[DFT-PBEsol] ScVZn₂ [P4/mmm], +1.2% shear, axes [100] and [001]: computed band gap = 0.00 eV
[optB88-vdW] O₆SnSr₂Zr [I4/m] (remark: doubtful): hole eff. mass (directional harmonic avg.) = 2.551 m_0
[DFT (LDA)] Fe₅Ni₃ [C222], biaxially strained by +2% in the (001) plane: electronic DOS in a window of about ±0.2 eV centered on the Fermi energy = 0.848 states/eV per atom, near-E_F spin polarization = -62.45 %, maximum site-projected spin moment = 2.718 Bohr magnetons
[DFT-r2SCAN] CaO₃Ti [R3m]: density = 3.902 g/cc, average nearest-neighbour interatomic distance = 1.982 Å, lattice parameter a = 5.443 Å, unit-cell parameter c = 6.763 Å, shortest interatomic distance involving Ti = 1.860 Å; vs expt.: CaO3Ti (perovskite, Pnma): density 4 g/cm³ (specific gravity)
[DFT-r2SCAN] MoS₄W, 2D sheet, uniaxial strain of +2% in the sheet plane, transverse to the shortest primitive vector, no Poisson relaxation: electron affinity (EA) = 4.38 eV
[DFT-r2SCAN] 4H-SiC [P63mc]: V/N = 10.4 Å³/atom; vs expt.: SiC (R3m): volume 10.35 Å³/atom (diffraction)
[DFT-PBE] GeO₄Zr [P4̄2₁m]: density = 5.528 g/cc, average nearest-neighbour interatomic distance = 1.955 Å, lattice parameter a = 4.686 Å, unit-cell parameter c = 6.235 Å, mean distance between the zirconium site and the 6 closest atoms = 2.103 Å
[DFT-PBE] O₃SrTi [P4mm], biaxially strained by -0.8% in the (001) plane: CBM effective mass = 0.57 m_0; vs expt.: O3SrTi (phase not stated): electron mass 5.1 m_e (7.5e+19 carriers per cm³, 4.2 K, density-of-states, all ellipsoids, n-type hydrogen-reduced, magnetic susceptibility)